CsGdMo2O8 in Pccm; r2SCAN+U; volume 16.5 Å³/atom [experiment: CsGdMo2O8 (P2/c): volume 16.25 Å³/atom (300 K, diffraction)]
Ti₄WIr₃ in #139, (213) slab; DFT (r2SCAN); work function 3.88 eV
GdRhTe in Pnma; DFT (r2SCAN); density 9.80 g/cm³; energy above competing phases 108 meV/atom; cohesive energy 5.01 eV/atom; states at Fermi level 0.18 per eV per atom
SrPdTeO₆ in #163; hybrid DFT (HSE06); computed band gap 3.58 eV
CaLaC in #160, spin-orbit: if heavy; DFT (r2SCAN); resistivity at 300 K of a square wire 8 nm wide in r2SCAN, with any correction for spin-orbit coupling 34.9 μΩ cm
ordered CuTe₀.₅S₀.₅ in #115, (101) slab; DFT (r2SCAN); surface energy 0.40 J/m2
Mn₂InMo₃Se₈ in #166; DFT (r2SCAN) (remark: the magnetic order is undecided); largest atomic moment 4.24 μB; magnetisation 0.25 T; lead of parallel spins over the best other order -62 meV per magnetic atom
Hf₄CN in #109, (310) slab; DFT (r2SCAN); surface energy 2.33 J/m2
ZnAlSbTe in #160; r2SCANh, of the electrons alone, at long wavelengths; birefringence 0.028; refractive index 2.925
Fe₆Si₂B in #189; DFT (r2SCAN); bulk modulus 208 GPa
Zr₆PdZn in #200; anisotropic Eliashberg theory in PBEsol; superconducting temperature by anisotropic Eliashberg theory 7.7 K
AlBN₂ in #26; hybrid DFT (HSE06); volume 8.0 Å³/atom
SrZrGeO5 in C2/c; DFT (r2SCAN) (remark: without LO-TO splitting); highest zone-center phonon 852 cm-1
Nd₆IrO₁₂ in #148; DFT (r2SCAN) (remark: 4f moments left out); magnetic moment 0.00 μB/atom
KBaGa in #164, wavelength: 633, thickness: 10; DFT (PBEsol); least plasma energy over polarisations 2.16 eV; ratio of the second-greatest to the greatest of the three principal plasma energies 1; reflectance at 633 nm 52 %; plasmonic quality −ε1/ε2 at 633 nm 0.67; lightness L* 74; redness a* -2
orthorhombic ErVO₃; r2SCAN+U; lowest optical vibration at Γ 75 cm⁻¹